{"formula": "LaYLuScO6", "sg": "R3", "xc": "SevenNet-l3i5 (machine-learned potential)", "c44 [GPa]": 40.98, "maximum zone-centre vibrational frequency of the computational cell [cm⁻¹]": 568.6, "ΔH_mix relative to Y2LuScO6 (R3) and La2LuScO6 (R3) [meV per atom]": -7.740, "polycrystalline Poisson's ratio ν (Hill average)": 0.288, "longitudinal wave velocity of the polycrystalline aggregate [km/s]": 5.786, "isotropic aggregate VS [km/s]": 3.157}
{"formula": "xenotime-type ScAsO4", "xc": "PBE", "c44 [GPa]": 76.57, "polycrystalline Poisson's ratio ν (Hill average)": 0.294, "longitudinal wave velocity of the polycrystalline aggregate [km/s]": 7.370, "isotropic aggregate VS [km/s]": 3.981, "θD from the mean sound velocity [K]": 577.7}
{"formula": "TlGaTe2", "sg": "I4/mcm", "xc": "PET-MAD-S 1.6 (machine-learned potential)", "c44 [GPa]": 11.61, "polycrystalline Poisson's ratio ν (Hill average)": 0.277, "longitudinal wave velocity of the polycrystalline aggregate [km/s]": 2.405, "isotropic aggregate VS [km/s]": 1.337, "θD from the mean sound velocity [K]": 140.0, "experiment": "Debye temperature 155 K (TlSe type)"}
{"formula": "GaScO3", "sg": "R-3", "xc": "PBEsol", "c44 [GPa]": 84.42, "polycrystalline Poisson's ratio ν (Hill average)": 0.320, "longitudinal wave velocity of the polycrystalline aggregate [km/s]": 7.806, "isotropic aggregate VS [km/s]": 4.013, "θD from the mean sound velocity [K]": 609.2}
{"formula": "BiSbSeTe2", "sg": "R3m", "xc": "SevenNet-l3i5+D3(BJ) (machine-learned potential)", "c44 [GPa]": 22.78}
{"formula": "TaTe4", "sg": "P4/mcc", "xc": "r2SCAN", "c44 [GPa]": 15.12, "polycrystalline Poisson's ratio ν (Hill average)": 0.243, "longitudinal wave velocity of the polycrystalline aggregate [km/s]": 3.035, "isotropic aggregate VS [km/s]": 1.768, "θD from the mean sound velocity [K]": 187.8}
{"formula": "InScGaAlO6", "sg": "R3", "xc": "MACE-MPA-0 (machine-learned potential)", "c44 [GPa]": 81.06, "maximum zone-centre vibrational frequency of the computational cell [cm⁻¹]": 645.6, "ΔH_mix relative to InGa2AlO6 (R3) and InSc2AlO6 (R3) [meV per atom]": 7.288, "polycrystalline Poisson's ratio ν (Hill average)": 0.303, "longitudinal wave velocity of the polycrystalline aggregate [km/s]": 7.391, "isotropic aggregate VS [km/s]": 3.931}
{"formula": "Li2HfVO4", "sg": "P4/mmm", "xc": "PET-OMat-S (machine-learned potential)", "c44 [GPa]": 90.81, "polycrystalline Poisson's ratio ν (Hill average)": 0.254}
{"formula": "Al6As5Sb", "sg": "P3m1", "xc": "MACE-MPA-0 (machine-learned potential)", "c44 [GPa]": 28.50}
{"formula": "wurtzite AlAs", "xc": "PBE", "c44 [GPa]": 31.66}
{"formula": "HgZnSeTe", "sg": "R3m", "xc": "PBEsol", "remark": "doubtful", "c44 [GPa]": 16.36, "polycrystalline Poisson's ratio ν (Hill average)": 0.338, "longitudinal wave velocity of the polycrystalline aggregate [km/s]": 3.298, "isotropic aggregate VS [km/s]": 1.630, "θD from the mean sound velocity [K]": 178.9}
{"formula": "CuAu-type CuInSe2", "xc": "LDA", "remark": "doubtful", "c44 [GPa]": 32.61, "polycrystalline Poisson's ratio ν (Hill average)": 0.347, "longitudinal wave velocity of the polycrystalline aggregate [km/s]": 4.115, "isotropic aggregate VS [km/s]": 1.994, "θD from the mean sound velocity [K]": 232.4, "experiment": "CuInSe2 (I-42d): Poisson's ratio 0.35 (polycrystal, 295 K, from pulse-echo speeds of sound), Debye temperature 228 K (calorimetric, adiabatic microcalorimetry from 2 K); CuInSe2 (diamond-like, I-42d): longitudinal speed of sound 3.77 km/s (literature experiment), transverse speed of sound 2.1 km/s (literature experiment)"}
{"formula": "Sn3Ge3P8", "sg": "P-6", "xc": "MACE-MPA-0 (machine-learned potential)", "c44 [GPa]": 6.33, "maximum zone-centre vibrational frequency of the computational cell [cm⁻¹]": 418.3}
{"formula": "ordered Hg0.2Zn0.8S", "sg": "R3m", "xc": "SevenNet-0 (machine-learned potential)", "c44 [GPa]": 21.87}
{"formula": "BN", "sg": "P-6m2", "xc": "rVV10", "c44 [GPa]": 4.95}
{"formula": "Li2AuAlAs2", "sg": "R3m", "xc": "MACE-MPA-0 (machine-learned potential)", "c44 [GPa]": 18.75}